Simulation summary

Task: estimate the r²SCAN result for KCo₂Se₃ (P2₁/m).
Answer: largest sphere-integrated spin magnetisation 2.14 Bohr magnetons

Q: What does r²SCAN give for Mn₆Ga₃C₂N (C2/m)?
A: The largest sphere-integrated spin magnetisation is 2.67 Bohr magnetons and the min E(other magnetic orders) − min E(altermagnetic orders) is -47 meV per magnetic atom.

Task: estimate the r²SCAN result for La₃Co₂In₃ (P6̄2m).
Answer: largest sphere-integrated spin magnetisation 1.65 Bohr magnetons, average spin splitting in the highest 1 eV of occupied states 0.052 eV, average spin splitting within 1 eV above the conduction band minimum 0.036 eV, maximum spin polarisation of the current 6 % and min E(other magnetic orders) − min E(altermagnetic orders) 5.0 meV per magnetic atom

As measured, LaTiO3 (orthorhombic perovskite, GdFeO3-type, Pnma) has an ordered moment of 0.57 μB (for Ti, neutron powder diffraction).
Task: estimate the r2SCAN+U result for lanthanum titanium trioxide (R3̄c).
Answer: largest sphere-integrated spin magnetisation 0.64 Bohr magnetons, average spin splitting in the highest 1 eV of occupied states 0.003 eV and average spin splitting within 1 eV above the conduction band minimum 0.018 eV